Computed values

crystal & symmetry & case & theory & remark & result & lab value \\
\hline
Hg3Cd4Te6I2 & P3m1 & - & r2SCAN+rVV10 & - & average volume per atom 35.6 A^3/atom & - \\
Co3Mg3Sc2 & P21/m, monoclinic & - & r²SCAN & - & volumetric mass density 3.99 g/cm^3; formation energy with respect to competing phases 51 meV atom⁻¹; cohesive energy Ec 3.55 eV atom⁻¹; density of states at the Fermi level 0.58 per eV per atom & - \\
ZrCdNa2O4 & P2/c, monoclinic & - & DD-RSH-CAM with spin-orbit coupling & - & computed Eg 5.83 eV & - \\
Ba3SeO6 & R-3, rhombohedral & - & diffusion Monte Carlo on cohesion (with LDA's fixed nodes) & - & cohesive energy E_coh from diffusion quantum Monte Carlo 4.66 eV atom⁻¹ & - \\
Y2Te2S & Pmmn, orthorhombic & - & r2SCAN+rVV10 & - & computed lowest direct bandgap 1.18 eV & - \\
PtMoTe4 & P21/m & - & r2SCAN+rVV10 & - & volumetric mass density 8.56 g/cm^3; cohesive energy Ec 4.01 eV atom⁻¹; density of states at the Fermi level 0.286 per eV per atom & - \\
TaAuSe & C2/m, monoclinic & - & r2SCAN+rVV10 & - & volumetric mass density 13.26 g/cm^3; formation energy with respect to competing phases 29 meV atom⁻¹; cohesive energy Ec 5.45 eV atom⁻¹; density of states at the Fermi level 0.36 per eV per atom & - \\
BePd2IrMn2 & P4/mmm, tetragonal & - & r²SCAN & - & volumetric mass density 11.00 g/cm^3; formation energy with respect to competing phases 138 meV atom⁻¹; cohesive energy Ec 4.69 eV atom⁻¹; density of states at the Fermi level 0.39 per eV per atom & - \\
Co2LiO4 spinel & - & - & r²SCAN & - & B0 164 GPa & - \\
copper metasilicate & Pnma, orthorhombic & - & r2SCAN+U+rVV10 & - & computed Eg 2.30 eV & CuSiO3 (dehydrated dioptase, R-3): band gap = 3.52 eV (powder, 300 K, UV-VIS reflectance) \\
RuTi2O7 & P42/mnm, tetragonal & - & r2SCAN+rVV10 & - & volumetric mass density 4.60 g/cm^3; formation energy with respect to competing phases 105 meV atom⁻¹; cohesive energy Ec 5.95 eV atom⁻¹ & - \\
NiFe2O4 & Ima2 & - & r2SCAN+U & - & volumetric mass density 5.16 g/cm^3; formation energy with respect to competing phases 121 meV atom⁻¹ & NiFe2O4 (spinel, Fd-3m): density = 5.368 g/cm³ (X-ray density, synthetic) \\
aluminium phosphate & P21/c, monoclinic & - & r²SCAN & - & ΔEf -2.83 eV atom⁻¹ & AlPO4 (P3221): formation enthalpy = -1734 kJ/mol (298.15 K, HF solution calorimetry of Juza et al.) \\
Ni2ZrYSi2 & P-6m2, hexagonal & - & r²SCAN & - & ρph(300 K) along the best-conducting direction (r2SCAN) 23.88 uOhm cm; resistivity ratio of the least conductive to the most conductive direction at the r2SCAN level 2.94; phonon-limited resistivity at 77 K from the Ziman formula (r2SCAN) 3.91 uOhm cm; phonon-limited (1/ρ)(dρ/dT) at T = 300 K from r2SCAN 0.379 % per K; electron transport lifetime τtr at 300 K (Drude model, r2SCAN) 14.1 fs; plasma energy ħω_p (r2SCAN) 3.36 eV & - \\
MnFe6Sc4GaO18 & P21/c & - & r2SCAN+U+rVV10 & the magnetic order is undecided & maximum local magnetic moment 3.81 μB; saturation magnetisation μ_0M_s 0.00 T; energy advantage of parallel spin alignment over the best alternative arrangement -193 meV per magnetic atom & - \\
CoCrErSi2 & P4/nmm, tetragonal & (201) slab & r²SCAN & - & surface energy per unit area 1.86 J/m2 & - \\
BiMg3O5 & P-1 & no spin & r2SCAN+rVV10 & - & ΔEf -2.33 eV atom⁻¹ & - \\
HfNiTe & P4/nmm, tetragonal & - & r2SCAN+rVV10 & - & computed Eg 0.00 eV & - \\
Bi2GaZr5 & Cmcm, orthorhombic & - & r2SCAN+rVV10 & - & average volume per atom 22.4 A^3/atom & - \\
rock-salt SnSe & Fm-3m & - & vdW-DF3-opt2 & - & average volume per atom 27.2 A^3/atom & volume = 27.27 Å³/atom (diffraction) \\
HPC-bismuth(III) oxide & - & - & r²SCAN & - & total magnetic moment per atom 0.00 μ_B/atom & - \\
Ta3TiN4 & Pm-3m, cubic & - & PBEsol+DMFT at 600 K, paramagnetic & - & DMFT mass renormalization 1.07; linear specific-heat coefficient γ (DMFT, per f.u.) 8.6 mJ/(mol K²); largest DMFT instantaneous local moment m_inst along the spin quantisation axis 1.46 μB; DMFT long-time local moment along one axis in the paramagnetic state, maximum over sites 0.11 μB; computed paramagnetic-phase band gap from dynamical mean-field theory 0.0 eV & - \\
W2O5 & Pmma & - & r2SCAN+U & the magnetic order is undecided & maximum local magnetic moment 0.63 μB; saturation magnetisation μ_0M_s 0.25 T; magnitude of the spin polarisation of the Fermi-level density of states 85 %; energy advantage of parallel spin alignment over the best alternative arrangement 0.0 meV per magnetic atom & - \\
CrPa2Si2 & Pbam, orthorhombic & - & r²SCAN & - & ΔEf -0.39 eV atom⁻¹ & - \\